{"compound": "TaW₃S₄Se₄", "space_group": "P3m1", "method": "SCAN", "mean density of states in a window of roughly ±0.4 eV centred on E_F [states/eV per atom]": 0.175}
{"compound": "cubic Ti₂C", "method": "PBE", "mean density of states in a window of roughly ±0.4 eV centred on E_F [states/eV per atom]": 0.545}
{"compound": "RuCuAl2", "space_group": "Cmmm", "system": "-1% biaxial strain in the (100) plane", "method": "optB88-vdW", "mean density of states in a window of roughly ±0.4 eV centred on E_F [states/eV per atom]": 0.297}
{"compound": "α-AgF₂", "space_group": "Pbca", "system": "+1% biaxial strain in the (001) plane", "method": "rev-vdW-DF2", "mean density of states in a window of roughly ±0.4 eV centred on E_F [states/eV per atom]": 0.545, "E_strain [meV per atom]": 0.698, "direction-averaged in-plane stress σ_ip (positive for tension) [GPa]": 1.052}
{"compound": "Fe₄AsPCl₂", "space_group": "P4mm", "system": "no spin", "method": "r2SCAN", "mean density of states in a window of roughly ±0.4 eV centred on E_F [states/eV per atom]": 0.708}
{"compound": "Mn", "space_group": "Fmmm", "system": "at 20 GPa", "method": "LAK", "mean density of states in a window of roughly ±0.4 eV centred on E_F [states/eV per atom]": 1.035, "maximum site-projected spin moment [Bohr magnetons]": 2.315, "measured": "Mn (I-43m) at ambient pressure: ordered moment = 1.9 μB (for Mn)"}
{"compound": "AgIn5S8", "space_group": "F-43m", "method": "PBEsol", "remark": "doubtful", "mean density of states in a window of roughly ±0.4 eV centred on E_F [states/eV per atom]": 0.035}
{"compound": "TaMo₃S₆Se₂", "space_group": "Pm", "system": "+1% biaxial strain in the (001) plane", "method": "GFN1-xTB (tight binding)", "mean density of states in a window of roughly ±0.4 eV centred on E_F [states/eV per atom]": 0.276, "E_strain [meV per atom]": 2.001, "direction-averaged in-plane stress σ_ip (positive for tension) [GPa]": 1.768}
{"compound": "CoNiGeSi", "space_group": "Pm", "system": "+2% biaxial strain in the (001) plane", "method": "PBE", "mean density of states in a window of roughly ±0.4 eV centred on E_F [states/eV per atom]": 0.395, "E_strain [meV per atom]": 8.487, "direction-averaged in-plane stress σ_ip (positive for tension) [GPa]": 4.915}
{"compound": "C₅Si₇", "space_group": "P3m1", "method": "vdW-DF", "mean density of states in a window of roughly ±0.4 eV centred on E_F [states/eV per atom]": 0.173}
{"compound": "Pt₂CoNiSi₈", "space_group": "R3m", "method": "RPBE", "mean density of states in a window of roughly ±0.4 eV centred on E_F [states/eV per atom]": 0.222}
{"compound": "OsRh₃B₈", "space_group": "Amm2", "system": "-1.6% biaxial strain in the (001) plane", "method": "r2SCAN", "mean density of states in a window of roughly ±0.4 eV centred on E_F [states/eV per atom]": 0.394}
{"compound": "NbW₂MoS₈", "space_group": "P6̄m2", "method": "PBEsol", "mean density of states in a window of roughly ±0.4 eV centred on E_F [states/eV per atom]": 0.188}
{"compound": "ordered NiGe₀.₅Si₀.₅", "space_group": "Pmm2", "system": "+3% uniaxial strain along [100]", "method": "PBEsol", "mean density of states in a window of roughly ±0.4 eV centred on E_F [states/eV per atom]": 0.298, "E_strain [meV per atom]": 1.092, "tension-positive uniaxial stress [GPa]": 0.527}
{"compound": "InAu₃O₂", "space_group": "Pmma", "system": "+1.5% uniaxial strain along [001]", "method": "PBEsol", "mean density of states in a window of roughly ±0.4 eV centred on E_F [states/eV per atom]": 0.206, "E_strain [meV per atom]": 0.128, "tension-positive uniaxial stress [GPa]": 0.221}
{"compound": "Ti₅Si₃C", "space_group": "P6₃/mcm", "system": "+0.5% biaxial strain in the (0001) plane", "method": "PBEsol", "mean density of states in a window of roughly ±0.4 eV centred on E_F [states/eV per atom]": 0.573, "E_strain [meV per atom]": 0.732, "direction-averaged in-plane stress σ_ip (positive for tension) [GPa]": 1.958}
{"compound": "TaTi₂RuO₈", "space_group": "Pmmm", "method": "BLYP", "mean density of states in a window of roughly ±0.4 eV centred on E_F [states/eV per atom]": 0.385, "spin polarization near E_F [%]": -36.89, "maximum site-projected spin moment [Bohr magnetons]": 0.855}
{"compound": "TaNb₂WC₂", "space_group": "P3m1", "method": "vdW-DF", "mean density of states in a window of roughly ±0.4 eV centred on E_F [states/eV per atom]": 0.399}
{"compound": "GaSb", "space_group": "Pmmn", "method": "PW91", "mean density of states in a window of roughly ±0.4 eV centred on E_F [states/eV per atom]": 0.490}
{"compound": "CrTi₄NbN₆", "space_group": "P3̄m1", "method": "PBEsol", "mean density of states in a window of roughly ±0.4 eV centred on E_F [states/eV per atom]": 0.436, "spin polarization near E_F [%]": 3.74, "maximum site-projected spin moment [Bohr magnetons]": 2.029}
{"compound": "NbO2", "space_group": "C2/m", "system": "+2.25% biaxial strain in the (001) plane", "method": "WC", "remark": "doubtful: the average over energy may be far from the value at the Fermi level itself, and can even change the other way", "mean density of states in a window of roughly ±0.4 eV centred on E_F [states/eV per atom]": 0.336}
{"compound": "KAg4In6", "space_group": "P-6m2", "method": "LDA", "mean density of states in a window of roughly ±0.4 eV centred on E_F [states/eV per atom]": 0.330, "Voigt–Reuss–Hill shear modulus [GPa]": 19.60, "Young's modulus (Voigt–Reuss–Hill average) [GPa]": 53.32, "elastic modulus C11 [GPa]": 85.78, "elastic modulus C12 [GPa]": 59.12, "elastic modulus C13 [GPa]": 46.11}
{"compound": "Ti₃Mo₃C₄Si₂", "space_group": "P3m1", "system": "+0.8% biaxial strain in the (0001) plane", "method": "TPSS", "mean density of states in a window of roughly ±0.4 eV centred on E_F [states/eV per atom]": 0.485}
{"compound": "Ti2VSnSe8", "space_group": "P-3m1", "system": "-2.4% biaxial strain in the (0001) plane", "method": "PBE", "mean density of states in a window of roughly ±0.4 eV centred on E_F [states/eV per atom]": 0.399, "spin polarization near E_F [%]": 29.36, "maximum site-projected spin moment [Bohr magnetons]": 1.515}